Calculated properties

| Crystal | Space group | System | Functional | Remark | Result | experimental value |
|---|---|---|---|---|---|---|
| ordered MgSn0.5Si0.5N2 | #82 | Ge_Si center, site fraction 1/4 | LDA | - | substitution energy 2.42 eV | - |
| CsCl-type MgRh | Pm-3m | - | PBE | doubtful | density of states within about 0.2 eV of the Fermi level 0.638 states/eV per atom | - |
| ZrHf2Se6 | #162 | free-standing 2D crystal, 4L | PBE0@PBE | - | ionization energy 6.24 eV | - |
| nickelous oxide | #131 | - | RPBE | - | volume 10.4 Å³ per atom | NiO (Fm-3m): volume = 9.08 Å³/atom (diffraction) |
| TaGeSi | P3212 | (0001) surface, 11.1 Å film | PBE | - | surface energy 2.04 J/m² | - |
| niobium digermanide(0001) slab | #180 | 4.5 Å thick layer | PBE | - | density of states within about 0.2 eV of the Fermi level 0.754 states/eV per atom | - |
| PbCs2GeIBr5 | #107 | - | PBEsol | - | computed band gap 0.86 eV | - |
| Mg3AsP | #67 | - | PW91 | - | electron effective mass 0.30 electron masses | - |
| Hf6C5 | #12 | - | PBE | - | bulk modulus 203 GPa | - |
| SrPtSi | P213 | (001) surface, 9.7 Å film | WC | - | work function 2.98 eV | - |
| Pd2CaAs2(100) slab | #139 | 4.3 Å thick layer | vdW-DF | - | density of states within about 0.2 eV of the Fermi level 0.457 states/eV per atom | - |
| Cu3Au-type PtCu3(111) slab | - | 8.6 Å thick layer | RPBE | - | density of states within about 0.2 eV of the Fermi level 0.363 states/eV per atom | - |
| ZnSiPAs(010) slab | #9 | 3.9 Å thick layer | r²SCAN | - | surface energy 0.69 J/m² | - |
| CrS2 | I-42d | (110) surface, 5.4 Å film | LDA | - | magnetic moment 0.68 μB per atom | - |
| ZrAl2O5 | #63 | - | mBJ | - | electron effective mass 4.28 electron masses | - |
| IrTi3Si4 | #6 | - | PET-MAD-S 1.6 (machine-learned potential) | - | shear modulus (Hill average) 76.77 GPa; Young's modulus (Hill average) 195.9 GPa; Poisson's ratio (Hill average) 0.276 | - |